WMoS₄ in Amm2 by DD-RSH-CAM => theoretical energy band gap 1.59 eV; vs experiment: WMoS4 (alloy, P63/mmc): band gap = 1.4 eV (photoluminescence at ambient conditions)
Pb₂ZnO₂Cl₂ in C2/m by SevenNet-l3i5 (machine-learned potential) (remark: doubtful: it includes the strain energy of another functional's geometry) => formation enthalpy -1.25 eV per atom
In₅Al₃P₄Sb₄ in R3m by PET-OMAD-S (machine-learned potential) => elastic modulus C44 20.80 GPa, ν (Hill average) 0.307, H_V (empirical estimate) 3.624 GPa, polycrystalline P-wave velocity 4.264 km s⁻¹, transverse sound velocity v_t of the polycrystalline aggregate 2.249 km s⁻¹, Debye temperature from elastic wave velocities 247.4 K
Cs₂USe₄ in I4/mmm by SevenNet-0 (machine-learned potential) => bulk modulus B_0 23 GPa
YPt₅As in P4/mmm by PBEsol => elastic modulus C33 297.0 GPa, elastic modulus C44 63.56 GPa, ν (Hill average) 0.349, polycrystalline P-wave velocity 4.237 km s⁻¹, transverse sound velocity v_t of the polycrystalline aggregate 2.040 km s⁻¹, Debye temperature from elastic wave velocities 267.3 K
Na₂LiCu₃C₆ in R32 by PET-OMat-S+D3(BJ) (machine-learned potential) => bulk modulus B_0 40 GPa
NaAu3VTe4 in P-43m by PBEsol => net magnetic moment μ 0.11 μ_B/atom
W2Ru4IrPt in C2, Amm2 order by r2SCAN+D3(BJ)-ATM+SOC => electronic DOS in a window of about ±0.4 eV centered on the Fermi energy 0.519 states/eV per atom
Mg₃Zn₃Se₅Te in P3m1 by SCAN0 => theoretical energy band gap 2.76 eV
KMg₂BO₃F₂ in R32 by SevenNet-l3i5 (machine-learned potential) => minimum optical phonon frequency ω_min at the Γ point (imaginary modes negative) -31.40 cm-1
Nb₁₀Ge₇ in P3̄1m by r2SCAN => cell length a 7.805 Å, c-axis lattice parameter 5.393 Å, calculated density 8.390 g/cm3, mean nearest-neighbour (NN) spacing 2.624 Å
HfTiNi₂Si₂ in R3m by PBEsol+DMFT => theoretical energy band gap 0.62 eV
GaSCl in Amm2 by HSE06+BSE => binding energy of the first direct exciton 0.906 eV, lowest dipole-allowed exciton energy 3.526 eV, refractive index at 589 nm including excitonic effects 2.150
Sc₄Sn₃Ge in Pmm2, -3% uniaxial deformation along [001] by r2SCAN => electronic DOS in a window of about ±0.2 eV centered on the Fermi energy 0.548 states/eV per atom, strain energy E_s 11.50 meV per atom, axial stress under uniaxial loading (tensile positive) -5.385 GPa
ZrAl3-type MnPd₃, -4.5% (001) biaxial strain by rMS-RPBEl => net magnetic moment μ 1.19 μ_B/atom
Ta₄InGa in C2/m by CHGNet 0.3.0 (machine-learned potential) (remark: doubtful: it relaxed to a cell whose proportions differ from the given one's by over 8%) => volume per atom 18.2 Å^3/atom